Simulation summary

formula & space group & system & theory & remark & result & expt. \\
\hline
Ta$_{2}$Sn & P6$_{3}$/mmc, hexagonal & - & DFT-PBE & - & formation enthalpy 0.20 eV per atom & - \\
ordered Sn$_{0.5}$Si$_{0.5}$O$_{2}$ & Pmn2$_{1}$, orthorhombic & biaxially strained by -1% in the (001) plane & DFT-PBE & - & reciprocal of the direction-averaged inverse hole effective mass 1.569 m₀; elastic strain energy 2.400 meV/atom; half-trace of the in-plane stress tensor (compression negative) -3.570 GPa & - \\
Zn$_{2}$PBr & R3m, rhombohedral & - & PET-MAD-S 1.6+D3(BJ) (machine-learned potential) & - & bulk modulus 40 GPa & - \\
Ti$_{2}$CO$_{2}$ & I-4m2, tetragonal & - & MACE-MPA-0+D3(BJ) (machine-learned potential) & doubtful: it relaxed to a cell whose proportions differ from the given one's by over 8% & atomic volume 11.9 Å^3/atom & - \\
ordered In$_{0.125}$Ga$_{0.875}$P$_{0.625}$As$_{0.375}$ & Cm, monoclinic & under uniaxial strain of +1% in the [010] direction & DFT-PBE & - & m$_{e}$* 0.05 m₀ & - \\
KSrZrNbO$_{6}$ & P4$_{2}$/mmc, tetragonal & - & HSE06@PBE & - & calculated E$_{g}$ 4.20 eV & - \\
Sr2RuSnO6 & I4/m & - & DFT-PBE & not the ground state; doubtful & largest on-site spin moment 1.412 μ_B & - \\
NiPt$_{3}$GeSi$_{3}$ & Pm, monoclinic & - & DFT-PBE & - & mean density of states in a window of roughly ±0.2 eV centred on E$_{F}$ 0.307 states/eV per atom & - \\
VWMo$_{2}$S$_{8}$ & P-6m2, hexagonal & - & DFT (LDA) & - & mean density of states in a window of roughly ±0.4 eV centred on E$_{F}$ 0.210 states/eV per atom; largest on-site spin moment 0.030 μ_B & - \\
ordered Hf$_{0.5}$Ti$_{0.5}$O$_{2}$ & C2/m, monoclinic & - & r2SCAN+D3(BJ)-ATM & - & atomic volume 12.7 Å^3/atom & - \\
Si2GeSn & Pmm2 & -0.8% biaxial strain in the (001) plane & GFN1-xTB (tight binding) & - & atomic volume 24.5 Å^3/atom & - \\
SnSiO$_{3}$ & P2/c, monoclinic & - & SevenNet-l3i5 (machine-learned potential) & - & Debye temperature Θ$_{D}$ from the average sound velocity 420.3 K & - \\
TiVO$_{4}$ & Cmmm, orthorhombic & fixed TiNbO$_{4}$ cell & DFT-PBEsol & - & mean nearest-neighbour (NN) spacing 1.951 Å; average V-site bond length (6 nearest neighbors) 1.971 Å & - \\
Li8HfO6 & R-3 & - & DFT-PBE & - & calculated smallest valence-to-conduction band gap at the same k-point 5.798 eV & - \\
GeBiInTe4 & - & sheet, +1% biaxial strain in its plane & GLLB-SC & - & m$_{e}$* 0.28 m₀ & - \\
SrPbGeO$_{4}$ & P2$_{1}$2$_{1}$2$_{1}$, orthorhombic & - & DFT-PBE & doubtful: the k-points may have missed a band edge, or a crossing of bands & calculated E$_{g}$ 3.54 eV & - \\
InAl2PAs2 & Imm2 & - & PET-OMAD-S (machine-learned potential) & - & atomic volume 23.7 Å^3/atom & - \\
MgZn3O4 & P3m1 & -1% uniaxial strain along [0001] & PBE0@PBE & - & calculated smallest valence-to-conduction band gap at the same k-point 3.755 eV & MgZn3O4 (alloy, P63mc): band gap = 3.83 eV (film, optical absorption) \\
Ruddlesden–Popper Ba$_{3}$Zr$_{2}$O$_{7}$ & - & - & DFT (LDA) & doubtful: it includes the strain energy of another functional's geometry & formation enthalpy -3.57 eV per atom & - \\
ordered BiIn$_{0.5}$Ga$_{0.5}$O$_{3}$ & P-6m2, hexagonal & - & DFT-PBE & without LO-TO splitting & top zone-centre optical mode 637 cm-1 & - \\
LaTaO$_{4}$ & P2/c, monoclinic & under uniaxial strain of +1% in the [001] direction & DFT-r2SCAN & - & m$_{e}$* 1.66 m₀ & - \\
La2Al3In & Pmm2 & - & DFT-r2SCAN & - & atomic volume 25.4 Å^3/atom & - \\
Ti$_{5}$SnN$_{6}$ & C2/m, monoclinic & - & DFT-PBE & - & mean density of states in a window of roughly ±0.4 eV centred on E$_{F}$ 0.462 states/eV per atom; isotropic shear modulus μ (Hill approximation) 149.2 GPa; modulus of elasticity (Hill average) 368.5 GPa & - \\
ordered Hf$_{0.5}$Ti$_{0.5}$I$_{4}$ & P2, monoclinic & - & DFT (LDA) & doubtful & m$_{e}$* 2.05 m₀ & - \\